Calculated properties

With DFT (r2SCAN), we obtain for PdAl2O4 [P21/c, No. 14] a theoretical least direct gap of 2.07 eV. Calculations on LiFeGe [F-43m, No. 216] with DFT (r2SCAN) yield a shear modulus of 28 GPa and a Young's modulus of 73 GPa. Calculations on K5GeO3(NH)(NH2) [P-1, No. 2] with DFT (r2SCAN) yield a theoretical band gap of 2.7 eV. With DFT (r2SCAN), we obtain for Ni9Ge [P4/m, No. 83] an energy of formation of -0.1 eV per atom. Calculations on BaZr2F10 [C2/c, No. 15] with diffusion Monte Carlo on cohesion (with LDA's fixed nodes, against r²SCAN) yield a correction by diffusion Monte Carlo to the cohesive energy of 0.08 eV per atom. With DFT (r2SCAN), we obtain for HfNb2O5 [P21/c, No. 14] a volume of 11 Å³ per atom. Calculations on FeV3S4Cl4 [Cc, No. 9] with r²SCAN+rVV10 yield a bulk modulus of 33 GPa. In experiments on FeSiO3 (Pbca), the volume is 10.94 Å³/atom (diffraction). Calculations on ferrosilite (FeSiO3) [Pbca, No. 61] with r²SCAN+U+rVV10 yield a volume of 11 Å³ per atom. Calculations on AgTaO3 [R-3c, No. 167] with hybrid DFT (HSE06) yield a theoretical least direct gap of 3.54 eV. With DFT (r2SCAN), we obtain for Sr3CdFe4O12 [I4/mmm, No. 139] a shear modulus of 89.4 GPa and a Young's modulus of 228 GPa. Calculations on Na2RuTaO6 [P21/c] with DFT (r2SCAN) yield a bulk modulus of 147 GPa. Calculations on TiGeMoO6 [P-1, No. 2] with r²SCAN+U yield a volume of 10 Å³ per atom. Measurements on FeB2 (P6/mmm) find a volume of 8.12 Å³/atom (diffraction). With DFT (r2SCAN), we obtain for FeB2 [I41/amd, No. 141] a volume of 8 Å³ per atom. Calculations on orthorhombic LiMnO2 with r²SCAN+U yield a shear modulus of 76 GPa and a Young's modulus of 187 GPa. Calculations on CoVWN4 [Pmma, No. 51] with DFT (r2SCAN) yield an energy of formation of -0.2 eV per atom. With DFT (r2SCAN), we obtain for InRhVO6 [Pm, No. 6] an energy of formation of -1.8 eV per atom. With r²SCAN+rVV10, we obtain for LiTlBr4(011) [P21/c, No. 14] an ionization potential of 7.4 eV. In experiments on Cu3B7O13Br (F-43c), the volume is 8.90 Å³/atom (diffraction). With DFT (r2SCAN), we obtain for Cu3B7O13Br [F-43c] a volume of 9 Å³ per atom. With r²SCAN+rVV10, we obtain for Cr2Mn(10-11) [P-3m1, No. 164] a surface energy of 2.2 J/m². With DFT (r2SCAN), we obtain for V4CrRh [Cm, No. 8] an energy of formation of -0.2 eV per atom. Calculations on Bi2VTe5 [P4/mmm] with r²SCAN+rVV10 yield a density of 7.42 g/cm³, an energy above competing phases of 241 meV/atom, a cohesive energy of 2.95 eV/atom and a states at Fermi level of 0.37 per eV per atom. Calculations on ZrMo2O6 [P21/c, No. 14] with r²SCAN+rVV10 yield an energy of formation of -2.7 eV per atom. With hybrid DFT (HSE06), we obtain for ordered Cs0.25Na1.75S5 [Pm, No. 6] a theoretical least direct gap of 2.80 eV, a theoretical band gap with spin-orbit coupling of 2.78 eV, a density of 2.18 g/cm³ and an energy above competing phases of 24 meV/atom. Calculations on CaCrSb [Pnma, No. 62] with UppASD on a fit to orders in HSE06 yield a Néel temperature that the spin dynamics takes of 290 K.